First-principles data

PBEsol gives MgHg3O2S2 in C2 a bulk modulus B of 73 GPa.
HSE06 gives the (001) facet of Y3Cu4Si2 in C2/m (23.0 Å slab) a computed electronic band gap of 0.0 eV.
r2SCAN gives SrCuBi in P4/nmm a cell parameter a of 4.754 angstrom and a unit-cell edge length c of 7.235 angstrom.
r²SCAN+D3(BJ) predicts that ZrNbSnS6 in P3m1 has a N(E) within ~0.4 eV of E_F of 0.258 states/eV per atom.
HSE06 predicts that a substitutional Cr impurity at the Mg site in zinc-blende magnesium selenide (3.7% Cr doping) has a net spin magnetic moment per cell of 4 μ_B and a maximum local spin moment of 3.649 μ_B.
r2SCAN gives a substitutional Sn impurity at the Hf site (site 2 of 3) in Hf3TiS8 in P2 (1 out of 6) a ΔE_sub of 4.2 eV.
PBEsol predicts that InGaAl4Se6 in Cm (remark: doubtful: it includes the strain energy of another functional's geometry) has a mixing energy relative to GaAl2Se3 and InAl2Se3 in the C2/m structure of 2.299 meV per atom.
vdW-DF2 gives BiSbS3 in C2/m an atomic volume of 29 Å³ per atom.
r2SCAN predicts that a substitutional Bi impurity at the Sc site in ScHfZr2N in P2/m (1 out of 6) has a cell parameter a of 4.417 angstrom, a cell parameter along the b axis of 4.620 angstrom, a unit-cell edge length c of 4.622 angstrom, a ⟨d⟩ from the doped site to its 12 NNs of 3.243 angstrom and a relative variation of the volume per atom of 0.192 %.
LDA predicts that Pb substituting for In (site 3 of 4) in AgIn4Bi in Pm (25% Pb) has a N(E) within ~0.4 eV of E_F of 0.442 states/eV per atom.
PBEsol predicts that a substitutional Zr impurity at the Hf site in Ti3HfCN3 in Pm-3m (1 out of 4) has a N(E) within ~0.4 eV of E_F of 0.369 states/eV per atom.
PBEsol gives a substitutional Fe impurity at the Ge site in Hf2Ge in I4/mcm (1 out of 8) a N(E) within ~0.4 eV of E_F of 0.750 states/eV per atom.
LDA gives a substitutional P impurity at the O site (5-fold site) in BaO3 in Aea2 (16.7% P doping) (remark: doubtful) a net spin magnetic moment per cell of 0.366 μ_B and a maximum local spin moment of 0.036 μ_B.
PBEsol predicts that the (11-20) surface of B3P2As in P3m1 (4.9 Å film) has a work function Φ of 5.7 eV.
r2SCAN gives the (11-20) facet of SrHgPb in P6_3mc (10.0 Å slab) a γ_surf of 0.6 J/m².
PBEsol gives ZrHfTa3Co in I4/mmm an atomic volume of 17 Å³ per atom.
r2SCAN gives Sn substituting for In in SrIn2P2 in R-3m (1 in 14) a cell parameter a of 4.134 angstrom, a unit-cell edge length c of 27.09 angstrom, a ⟨d⟩ from the doped site to its 4 NNs of 2.704 angstrom and a relative variation of the volume per atom of 1.094 %.
r2SCAN gives a neutral Fe monovacancy in Sr3ZrFe2O9 in P-3m1 (45-atom supercell) an average outward relaxation of the first-neighbor shell around the defect of 0.207 angstrom and a displacement d_max of the most displaced host atom of 0.257 angstrom.
HSE06 gives the (010) facet of fergusonite terbium orthotantalate (5.5 Å slab) (remark: doubtful) a computed electronic band gap of 5.6 eV. In experiments on bulk TbTaO4 (C2/c), the band gap is 4.0 eV (optical transmittance).
r2SCAN gives a substitutional Sb impurity at the Te site (4-fold site) in dithallium tritelluride in C2/m (1 out of 18) (remark: doubtful) a ΔE_sub of 0.0 eV.
LDA gives a substitutional Cs impurity at the Ba site (next to 6 Ba, 3 Pt and 4 Si) in Ba2PtSi in Amm2 (1 out of 16) (remark: doubtful: it includes the strain energy of another functional's geometry) a ΔE_sub of 1.1 eV.
HSE06 gives MnSe2O5 in C2/c a computed electronic band gap of 3.7 eV.
HSE06 gives Li2RaSnSe4 in I-42m a formation energy per atom of -1.3 eV per atom.
PBEsol predicts that Cd5RuTe6 in P1 (two solute atoms near each other) (remark: doubtful) has an E(pair) − E(isolated defects) of -2.013 eV.